When GeO5Sr3 (P-43m) is calculated with HSE06, the volume is 16.6 Å³/atom.
When HTT La2NiO4 is calculated with r2SCAN+U, the volume is 13.5 Å³/atom. When it is measured, the volume is 13.52 Å³/atom (diffraction).